First-principles data

Calculations on the Ni_Li defect in LiSO3F (C2/m) (1-in-8 replacement) with DFT-PBEsol yield a total spin moment per cell of 1 μ_B and a largest on-site spin moment of 0.951 μ_B.
Calculations on an ultrathin sheet of HfTaS3Se with HISS yield a calculated widest band gap in the vicinity of the Fermi level of 0.667 eV and a calculated HOMO-LUMO gap of 0.000 eV.
With DFT-PBEsol, we obtain for a neutral Al vacancy (next to 8 Al and 4 V) in NbVAl6 (P4/mmm) (32-atom cell) an electronic density of states near the Fermi level (within about 0.4 eV) of 0.397 states/eV per atom.
With DFT-HSE06, we obtain for vanadium at the Ti position in TiPdGe (P31m) (1-in-9 replacement) a ΔE_sub of 1.32 eV.
With DFT-HSE06, we obtain for the (001) surface of Fe3N2 (Pnma) (16.5 Å film) a net magnetization of 1.85 μB/atom.
Calculations on a (100) slab of ScNb2Si2 (P4/mbm) (6.9 Å slab) with DFT-PBEsol yield an electronic density of states near the Fermi level (within about 0.2 eV) of 0.979 states/eV per atom.
Calculations on the (010) surface of Sr2HfPbO6 (P21/c) (11.8 Å film) with vdW-DF-C09 yield a VBM depth below vacuum of 5.94 eV.
Calculations on Ni3Te2Se4 (C2/m) with DFT-PBEsol (remark: without LO-TO splitting) yield a highest phonon wavenumber at q = 0 (without LO–TO splitting) of 247 cm-1.
With DFT-HSE06, we obtain for a (110) slab of MgLaSi2 (I41/amd) (6.0 Å slab) (remark: doubtful: it includes the strain energy of another functional's geometry) a γ_surf of 1.05 J/m^2.
With PET-MAD-S 1.6 (machine-learned potential), we obtain for Ti5NbC2As2 (Amm2) a shear modulus (VRH average) of 99.21 GPa, a polycrystalline Young's modulus (Hill) of 244.8 GPa, a maximum zone-centre phonon frequency ω_max of the modelled cell of 681.3 cm-1, a ΔH_mix relative to Nb3CAs (Cmcm) and Ti3CAs (Cmcm) of -2.041 meV atom⁻¹, a Poisson's ratio from the Hill-averaged bulk and shear moduli of 0.234 and a longitudinal wave speed c_L in a polycrystal of 6.857 km/s.
Calculations on AlInGa4SeS5 (Cm) with rev-vdW-DF2 yield a calculated VBM–CBM gap of 1.17 eV.
With DFT-r2SCAN, we obtain for the As_S defect (next to 4 Cd) in ordered Cd0.5Zn0.5S (Pmm2) (1-in-12 replacement) a ΔE_sub of 2.48 eV.
Calculations on the neutral Ag_i defect in Ba2Ag4BiAs3 (P-4m2) (30-atom host supercell, chemical potentials taken from the elemental phases) with DFT (LDA) (remark: doubtful: it includes the strain energy of another functional's geometry) yield a formation energy of 1.06 eV.
With DFT-PBEsol, we obtain for the Ir_Co defect (site 3 of 3) in Fe6Co5Pd (P-3m1) (1-in-15 replacement) an electronic density of states near the Fermi level (within about 0.4 eV) of 0.938 states/eV per atom, a spin polarization near the Fermi level of -64.67 %, a total spin moment per cell of 76.59 μ_B and a largest on-site spin moment of 2.817 μ_B.
With DFT (LDA), we obtain for an ultrathin sheet of TaMoSe4 (Pm) (3 layers thick) an electronic density of states near the Fermi level (within about 0.2 eV) of 0.568 states/eV per atom.
With r2SCAN+SOC, we obtain for a (10-10) slab of Li3YAs2 (P-3m1) (10.9 Å slab) a γ_surf of 1.25 J/m^2.
With DFT-r2SCAN, we obtain for Sn3Ge2Si7 (Cm) (remark: doubtful: it includes the strain energy of another functional's geometry) a formation energy per atom of 0.11 eV per atom.
With Hartree-Fock, we obtain for CaLaFeSnO6 (Pc) (remark: not the ground state) a largest on-site spin moment of 4.603 μ_B.
Calculations on a (110) slab of La4PdAg3 (P4/mmm) (13.2 Å slab) with r2SCAN+rVV10 (remark: doubtful) yield an electronic density of states near the Fermi level (within about 0.2 eV) of 0.876 states/eV per atom.
With r2SCAN+D3(BJ)-ATM, we obtain for Sc2BiSbSe6 (Cm) a conduction-band effective mass of 0.61 m₀.
Calculations on the Pd_Ni defect in hexagonal perovskite BaNiO3 (1-in-6 replacement) with DFT-r2SCAN yield a unit-cell parameter a of 5.657 angstrom, a c of 4.869 angstrom, a doped-site bond distance d_avg, averaged over the 6 nearest neighbours of 2.004 angstrom and a relative variation of the volume per atom of 2.088 %.
With CHGNet 0.3.0 (machine-learned potential), we obtain for KRbCoF6 (F-43m) a polycrystalline transverse sound velocity of 1.343 km/s and a θ_D from the mean sound velocity of 175.5 K.
With DFT (LDA), we obtain for the neutral Cu_V defect (site 3 of 5) in V12CuGe3 (Pmmm) (32-atom supercell) an electronic density of states near the Fermi level (within about 0.4 eV) of 1.223 states/eV per atom.
With rev-vdW-DF2, we obtain for the neutral V_S defect (site 6 of 7) in ordered MoS1.75Te0.25 (Cm) (24-atom host supercell, chemical potentials taken from the elemental phases) a formation energy of 3.17 eV.
With PET-OMat-S (machine-learned potential), we obtain for Ru2Ir3Co2 (C2/m) a V/N of 13.4 Å³ per atom.
With DFT-PBEsol, we obtain for CoPt2Cu4 (P1) a V/N of 12.4 Å³ per atom.
Calculations on the neutral V_Pb defect in Zr2PbC MAX phase (32-atom supercell) with DFT-r2SCAN yield an electronic density of states near the Fermi level (within about 0.4 eV) of 0.445 states/eV per atom.
Calculations on a sheet of CdI2-type VBr2 (P-3m1) (2 layers) with rVV10 (remark: not the ground state) yield an E_vac − E_CBM of 3.49 eV.
As measured, Ti3Pt5 (Ibam) has a volume of 15.21 Å³/atom (diffraction). Calculations on Ti3Pt5 (P4/mmm) with MEAM (force field) yield a V/N of 15.7 Å³ per atom.
Calculations on NaSrBi (P-62m) with LAK yield a direction-averaged hole mass m_h (harmonic mean) of 0.150 m₀.
With DFT-PBEsol, we obtain for ZrNbFe2P2 (Pmn21) a bulk modulus B_0 of 243 GPa.
With r2SCAN+SOC, we obtain for a (100) slab of TaNiSi (Pnma) (12.3 Å slab) a workfunction of 4.88 eV.